Simulation summary

Calculations on tetragonal Pd-Zn-Al compound Pd4Zn3Al (I4/mmm, No. 139) with MACE-MPA-0 (machine-learned potential) (remark: doubtful: it relaxed to a cell whose proportions differ from the given one's by over 8%) yield a V/N of 14.4 Å^3/atom.

With PET-OMat-S (machine-learned potential), we obtain for monoclinic La-Ag-Zn compound LaAg2Zn (C2/c, No. 15) a V/N of 22.4 Å^3/atom.

With r2SCAN+SOC, we obtain for tetragonal titanium niobium nitride (Ti4NbN4) (I4/m, No. 87) a V/N of 10.7 Å^3/atom.

With PET-OMat-S (machine-learned potential), we obtain for monoclinic yttrium scandium indium nitride (YSc2InN4) (Cm, No. 8) a V/N of 12.7 Å^3/atom.

Experimentally, Rb2O (Fm-3m) has a volume of 25.52 Å³/atom (diffraction). With HISS+SOC, we obtain for rhombohedral rubidium monoxide (R-3m, No. 166) (remark: doubtful: it relaxed to a cell whose proportions differ from the given one's by over 8%) a V/N of 30.4 Å^3/atom.

With r²SCAN, we obtain for tetragonal Co-Ni compound CoNi (P4/nmm, No. 129) a V/N of 10.6 Å^3/atom.

With LDA, we obtain for tetragonal Pt-Co-Al compound PtCo3Al4 (P4/mmm, No. 123) (uniaxially strained by -0.75% along [110]) a V/N of 11.7 Å^3/atom.

With r2SCAN+D3(BJ), we obtain for InAlPAs (P3m1) a V/N of 23.9 Å^3/atom.